* Fe3Pd5 (P4/mmm), -2.4% uniaxial strain along [100]: DFT-PBEsol mean atomic volume 13 Å3/atom
* K7Au5Sb4O16 (P2): DFT-r2SCAN mean atomic volume 16 Å3/atom
* Ba$_2$Ag$_2$ZnO$_2$S$_2$ (No. 139): DFT-HSE06 mean atomic volume 19 Å3/atom
* Cu$_3$Ag (No. 59), on the lattice of Cu3In: DFT-r2SCAN near-Fermi-level density of states (DOS, window half-width ≈ 0.2 eV) 0.323 states/eV per atom
* Ca2ScPd4Ge3 (P-4m2): MACE-MPA-0 (machine-learned potential) enthalpy of formation -0.8 eV per atom
* InScN$_2$ (No. 156): revM06 calculated band gap 3.4 eV
* Cd4HgS4Te (Imm2): DFT-PBEsol (remark: doubtful: the gap is so narrow that the bands may be inverted) directionally averaged hole effective mass (harmonic mean) 0.121 m₀
* FeSn8 (P-62m): SG4 near-Fermi-level density of states (DOS, window half-width ≈ 0.2 eV) 0.636 states/eV per atom
* Ge$_3$SSe$_3$Te$_2$ (No. 156), -1.2% biaxial strain in the (0001) plane: DFT (LDA) near-Fermi-level density of states (DOS, window half-width ≈ 0.2 eV) 0.530 states/eV per atom
* SiSe2 (P-3m1): MACE-MPA-0+D3(BJ) (machine-learned potential) mean atomic volume 21 Å3/atom; vs experiment: SiSe2 (Ibam): volume = 28.25 Å³/atom (diffraction)
* CsKGa$_2$Pb$_2$ (No. 99): PET-MAD-S 1.6 (machine-learned potential) (remark: doubtful: it relaxed to a cell whose proportions differ from the given one's by over 8%) incompressibility 19 GPa
* AlGaN$_2$ (No. 166): DFT-r2SCAN mean atomic volume 9 Å3/atom